Experimentally, VN (Fm-3m) has a volume of 8.77 Å³/atom (diffraction).
Task: estimate the rSCAN result for rock-salt VN (Fm-3m).
Answer: mean atomic volume 8.7 Å3/atom

Task: estimate the DFT-PBEsol result for Pt (No. 166).
Answer: average DOS within approximately ±0.2 eV of the Fermi level 1.817 states/eV per atom and mean Fermi speed 3.548 10⁵ m/s

Q: What does SG4 give for Rh₄NiPdZn₆ intermetallic (No. 139)?
A: The mean atomic volume is 13.0 Å3/atom.

Q: What does PBEsol+DMFT give for Co2CrS4 (I-42m)?
A: The maximum long-time d-shell magnetic moment in the paramagnetic phase is 0.907 Bohr magnetons, the maximum instantaneous local moment of a d shell is 1.928 Bohr magnetons and the quasiparticle mass enhancement is 2.103.

Q: What does DFT-r2SCAN give for In₃GeBi (No. 11) (remark: doubtful)?
A: The average DOS within approximately ±0.2 eV of the Fermi level is 0.444 states/eV per atom.

Q: What does HSE06+D3(BJ) give for CSe2 (Pnma)?
A: The average electron effective mass is 1.19 mₑ.

Q: What does MS-B86bl give for Au2Pd3NiIn2 (Amm2) (remark: doubtful: it includes the strain energy of another functional's geometry)?
A: The formation enthalpy is -0.31 eV atom⁻¹.

Task: estimate the mBEEF result for Cs₂NaScCl₆ double perovskite ((001)-plane biaxial strain: -2%).
Answer: strain energy 4.591 meV atom⁻¹ and mean in-plane stress σ∥ (positive = tensile) -1.031 GPa

Q: What does DFT-PBEsol give for the manganese aluminum telluride Mn₃AlTe₆ (No. 6) (under 1.5 GPa pressure)?
A: The largest local spin magnetic moment μ_spin is 3.379 Bohr magnetons.

Task: estimate the DFT-r2SCAN result for ordered In₀.₅Al₀.₅N (No. 156).
Answer: mean atomic volume 12.9 Å3/atom

Task: estimate the DFT-r2SCAN result for Na4TaNb3N8 (P-4) (remark: doubtful).
Answer: hole eff. mass (directional harmonic avg.) 1.550 mₑ

Q: What does DFT-r2SCAN give for Co₆Ag intermetallic (No. 12)?
A: The formation enthalpy is 0.17 eV atom⁻¹.

Q: What does r2SCAN+SOC give for the zirconium cobalt germanide ZrCoGe (No. 62)?
A: The average DOS within approximately ±0.4 eV of the Fermi level is 0.667 states/eV per atom.

Task: estimate the DFT (LDA) result for Mg₃Ru₂In₂ intermetallic (No. 166) (remark: doubtful: it includes the strain energy of another functional's geometry).
Answer: formation enthalpy -0.08 eV atom⁻¹

Task: estimate the RPA@r2SCAN result for the lead aluminum zirconium oxide PbAl₂ZrO₆ (No. 155).
Answer: formation enthalpy -2.81 eV atom⁻¹

Task: estimate the PBEsol+DMFT result for the calcium chromium fluoride CaCrF₆ (No. 166) (at the lattice parameters of SrCrF₆).
Answer: maximum long-time d-shell magnetic moment in the paramagnetic phase 1.961 Bohr magnetons and maximum instantaneous local moment of a d shell 2.204 Bohr magnetons